Simulation summary

MnO$_8$Ti$_2$V [No. 8] by DFT-PBE → volume 10.6 Å³ per atom
AuBrHgS [No. 62] by r2SCAN+rVV10 → volume 28.6 Å³ per atom
F$_6$Ni$_2$Pb [No. 225] by DFT-PBE → volume 14.1 Å³ per atom
LaTiOsO6 [P2/m] by DFT (r2SCAN) → volume 13.3 Å³ per atom
HfTe$_5$Th [No. 11] by r2SCAN+rVV10 → volume 33.8 Å³ per atom
Co$_3$GeSi$_2$ [No. 143] by DFT (r2SCAN) → volume 11.0 Å³ per atom
FrCaI3 [Pnma] by r2SCAN+rVV10 → volume 45.4 Å³ per atom
YAu2Zn [Fm-3m] by DFT (r2SCAN) → volume 19.5 Å³ per atom
sodium tetrafluoroborate [No. 152] by DFT-PBE → volume 13.0 Å³ per atom [expt.: NaBF4 (Cmcm): volume = 12.11 Å³/atom (diffraction)]
GaPO4 [C2221] by DFT-PBE → volume 15.0 Å³ per atom [expt.: volume = 13.89 Å³/atom (diffraction)]
CdCs$_2$Mn$_2$S$_4$ [No. 134] by r2SCAN+rVV10 → volume 26.7 Å³ per atom
F$_6$Fe$_2$Rb [No. 69] by r2SCAN+U → volume 14.5 Å³ per atom [expt.: F6Fe2Rb (Pnma): volume = 14.78 Å³/atom (296 K, diffraction)]